Simulation summary

As measured, MoP2 (Cmc21) has a resistivity of 25.78 μΩ cm (orthorhombic Cmc21, single crystal, 300 K, four-probe resistivity).
Q: What does r²SCAN give for MoP2 in Cmc21?
A: The resistivity at 300 K with current parallel to a is 45 μΩ cm, the ρ_b(300 K) is 54 μΩ cm and the ρ_c(300 K) is 29 μΩ cm.